Simulation summary

With r2SCANh, we obtain for ZnO (zinc monoxide) (geometry optimized with r2SCAN) a calculated least direct gap of 2.14 eV. As measured, ZnO (P63mc) has a band gap of 3.3 eV (adamantine, 300 K).

With HSEsol, we obtain for wulfenite (PbMoO4) (I41/a) a calculated least direct gap of 3.89 eV.

Calculations on Li4GeS4 (lithium orthothiogermanate) (Pnma) (geometry optimized with r2SCAN) with mBJ yield a calculated least direct gap of 3.75 eV. Experimentally, it has a band gap of 4.13 eV (orthorhombic).

Calculations on Ag8GeS6 (Pna21) (geometry optimized with r2SCAN) with PBEsol-1/2 yield a calculated least direct gap of 1.64 eV. In experiments on it, the band gap is 1.39 eV (single crystal, photocurrent quantum yield spectra).

Calculations on Tl2SnS3 (C2/m) with HSE06, corrected for spin-orbit coupling yield a calculated least direct gap of 1.68 eV. In the lab, it shows a band gap of 1.44 eV (monoclinic).

With DD-r2SCANH with spin-orbit coupling, we obtain for cubic perovskite potassium metatantalate (geometry optimized with r2SCAN) a calculated least direct gap of 4.69 eV. In experiments on it, the smallest direct gap is 4.15 eV (295 K, spectroscopic ellipsometry).

Calculations on TlPbI3 (thallium lead triiodide) (Cmcm) (geometry: r2SCAN-rVV10) with B3LYP yield a calculated least direct gap of 3.21 eV. As measured, it has a band gap of 2.23 eV (powder, 295 K, diffuse reflectance).

Calculations on tetragonal CsO2 (I4/mmm) with r2SCAN+D4 yield a calculated least direct gap of 0.28 eV.

Calculations on alpha-germanium(II) selenide (Pnma) (geometry: r2SCAN-rVV10) with HSE yield a calculated least direct gap of 1.36 eV. Experiment gives it a smallest direct gap of 1.15 eV (single crystal, room-temperature absorption).

Calculations on 2H-molybdenum(IV) selenide with vdW-DF2 yield a calculated least direct gap of 1.14 eV. Experimentally, MoSe2 (P63/mmc) has a smallest direct gap of 1.6 eV (2H).

Calculations on Bi7O5F11 (C2) (geometry optimized with r2SCAN) with evGW0 yield a calculated least direct gap of 6.28 eV. In the lab, it shows a band gap of 4.05 eV (UV-vis diffuse reflectance).

With rVV10, we obtain for Sr(OH)2 (strontium dihydroxide) (Pnma) a calculated least direct gap of 3.99 eV.

Calculations on BaHgSe2 (Pmc21) with revPBE+D3 yield a calculated least direct gap of 1.00 eV. As measured, it has a band gap of 1.56 eV (optical diffuse reflectance spectroscopy).

With AM05, we obtain for scheelite-type CaMoO4 (I41/a) a calculated least direct gap of 3.42 eV. When it is measured, the band gap is 3.87 eV (powder, optical band gap).

Calculations on cristobalite-type boron orthophosphate (I-4) (geometry optimized with r2SCAN) with PBE0 yield a calculated least direct gap of 10.53 eV.

With HSEsol, we obtain for zabuyelite (Li2CO3) (C2/c) a calculated least direct gap of 7.35 eV. In the lab, it shows an optical gap of 7.5 eV (roughly, between 7.1 and 7.6 eV by the onset's assumed shape, at 295 K, by reflection electron energy loss spectroscopy).

With HSE06 with spin-orbit coupling, we obtain for β-dimagnesium silicide (geometry optimized with r2SCAN) a calculated least direct gap of 2.53 eV. In experiments on it, the smallest direct gap is 2.17 eV (roughly, at 77 K, by reflectivity).

With PBEsol-1/2, we obtain for demicheleite-(I) (bismuth thioiodide) (geometry: r2SCAN-rVV10) a calculated least direct gap of 2.92 eV. Experiment gives it a smallest direct gap of 1.63 eV (room-temperature photoluminescence peak).

Calculations on NdN (neodymium(III) nitride) (Fm-3m) with r2SCANh (remark: 4f levels left out) yield a calculated least direct gap of 0.72 eV.

Calculations on Ba2TiO4 (P21/c) with r2SCANh yield a calculated least direct gap of 5.74 eV.

Calculations on cubic perovskite barium zirconium oxide with LDA yield a calculated least direct gap of 3.35 eV. Measurements on it find a smallest direct gap of 5.3 eV (cubic perovskite, Gamma-Gamma).

Calculations on NaIn(TeO3)2 (Pbca) (geometry optimized with r2SCAN) with B3LYP yield a calculated least direct gap of 4.77 eV.

With r²SCAN, we obtain for Ga2Sn2S5 (Pna21) a calculated least direct gap of 2.04 eV.

Calculations on CrF3 (chromic fluoride) (R-3c) with HSE yield a calculated least direct gap of 5.22 eV.

Calculations on La4InSbS9 (P41212) (geometry optimized with r2SCAN) with HSE06 with spin-orbit coupling yield a calculated least direct gap of 3.15 eV. In experiments on it, the optical gap is 2.07 eV.

Calculations on inyoite (CaB3O3(OH)5·4H2O) with r²SCAN yield a calculated least direct gap of 5.64 eV.

Calculations on rock-salt rubidium bromide with r2SCAN0 yield a calculated least direct gap of 6.48 eV. As measured, RbBr (Fm-3m) has a band gap of 7.2 eV.

With PBE0, we obtain for AgAlTe2 (silver aluminum ditelluride) (I-42d) a calculated least direct gap of 2.72 eV. When it is measured, the band gap is 2.27 eV (chalcopyrite, 300 K).

Calculations on trigonal tellurium (P3121) (geometry: r2SCAN-rVV10) with LC-ωPBE yield a calculated least direct gap of 4.62 eV. In experiments on it, the band gap is 0.33 eV (298 K).

With HSEsol, we obtain for orthorhombic germanium disulphide (Fdd2) (remark: it relaxed far from the starting structure) a calculated least direct gap of 3.66 eV.

Calculations on foordite tin niobate (geometry optimized with r2SCAN) with r2SCAN0 yield a calculated least direct gap of 3.51 eV.

With HSEsol, we obtain for Mg2Pb (dimagnesium plumbide) (Fm-3m) a calculated least direct gap of 0.73 eV.